First-principles data

Compound & Symmetry & System & measured & Theory & Remark & Result \\
\hline
RuNiCu & P4mm & - & - & PBEsol+DMFT & - & largest lasting moment of a d shell in the paramagnet 0.321 μB; largest instantaneous moment of a d shell 1.597 μB; mass enhancement of the quasiparticles 1.614 \\
HP-Bi2O3 & - & - & - & DFT (r2SCAN) & without LO-TO splitting & highest zone-center phonon 566 cm-1 \\
GeO4Pb & I41md & - & - & SCAN+rVV10 & doubtful: the gap is so narrow that the bands may be inverted & hole mass (harmonic mean over directions) 1.500 m_e \\
Al2BaS4 & I422 & - & - & PBEsol+SOC & doubtful & hole mass (harmonic mean over directions) 0.823 m_e \\
CdGa4P4Te & R3m & - & - & DFT (r2SCAN) & - & hole mass (harmonic mean over directions) 0.323 m_e \\
MgS & P63mc & started as P63mc & MgS (Fm-3m): volume = 17.61 Å³/atom (diffraction) & DFT-PBEsol & - & volume 23 Å³/atom \\
F2GdO2Y & C2/m & - & - & DFT (r2SCAN) & - & magnetic moment 1.2 μB/atom \\
Zr4CN & Cmmm & -2% biaxial strain in the (010) plane & - & optB86b-vdW & - & volume 16 Å³/atom \\